DFT results

Task: estimate the DFT (PBEsol) result for Ge2MgO7Zn4 (space group R3m).
Answer: theoretical minimum direct band gap 0.790 eV

Task: estimate the r2SCAN+rVV10 result for r-BN (space group R3m) (-2% uniaxial strain along [11-20]).
Answer: V/N 9 A^3/atom
In experiments on unstrained BN (F-43m), the volume is 5.91 Å³/atom (diffraction).